When CuAu5 (P4/mmm) is calculated with r²SCAN, the average volume per atom is 16.6 Å³ per atom.
We ran r²SCAN on rhombohedral O12UY6 (R-3, rhombohedral) and found that its coherence fraction κC/(κP + κC) at room temperature from r2SCAN BTE calculations is 10 %, its κL,max/κL,min (r2SCAN, 300 K) is 1.3, its lattice thermal conductivity along the least conductive direction at room temperature (r2SCAN) is 4.54 W m⁻¹ K⁻¹, its mean relative phonon linewidth at room temperature (r2SCAN) is 2.1 %, its r2SCAN Boltzmann-transport lattice thermal conductivity κl along the best-conducting direction at room temperature is 5.79 W m⁻¹ K⁻¹ and its phonon mean free path at 50% cumulative lattice thermal conductivity at room temperature (BTE, r2SCAN) is 48.3 nm.
When Ti3Ir2Ga3 (P-62m) is calculated with phonons alone in PBEsol, at 300 K, the electron mean free path λ (300 K) is 4.9 nm.
We ran r²SCAN on orthorhombic AlLuO5Sn (Pbam, orthorhombic) and found that its mass per unit volume is 7.32 g/cm3, its formation energy with respect to competing phases is 111 meV atom⁻¹ and its cohesive energy is 6.03 eV per atom.
When trigonal Ge2K2O7Pb2 (P-3, trigonal) is calculated with HSE06, the theoretical direct band gap is 4.38 eV.
We ran a calculation of effective masses (r2SCAN on HSE06's structure, without spin-orbit coupling) on tetragonal Ba2HgO6W (I4/m, tetragonal) and found that its minimum eigenvalue of the hole effective-mass tensor is 0.63 m₀, its hole effective mass in the heaviest direction is 3.00 m₀, its splitting between the top two valence bands at the VBM is 0.08 eV, its closest approach in energy of the next band to the lowest conduction band in the vicinity of the CBM is 0.92 eV and its smallest separation ΔE_min to the next band for near-edge hole states is 0.02 eV.
When hexagonal ordered InTe0.5Se0.5 (P63mc, hexagonal) is calculated with r²SCAN, the effective mass of electrons is 0.17 m₀.
We ran PBE0 on ScAlCO (R-3m) and found that its ΔEf is -1.85 eV per atom.
When trigonal Br2Mg2S (P-3m1, trigonal) is calculated with HSE06, the theoretical Eg is 4.95 eV.
When cubic Cs3NbS4 (I-43m, cubic) is calculated with r2SCAN+rVV10, the mass per unit volume is 3.56 g/cm3, the formation energy with respect to competing phases is 68 meV atom⁻¹ and the cohesive energy is 4.13 eV per atom.
We ran HSE06 on beta-tin monosulfide (Cmcm, orthorhombic) and found that its average volume per atom is 24.6 Å³ per atom. Experiment gives SnS (Pnma) a volume of 24.54 Å³/atom (diffraction).
When hexagonal Au3InSb2 (P-62m, hexagonal) is calculated with r2SCAN+rVV10, the ΔEf is -0.09 eV per atom.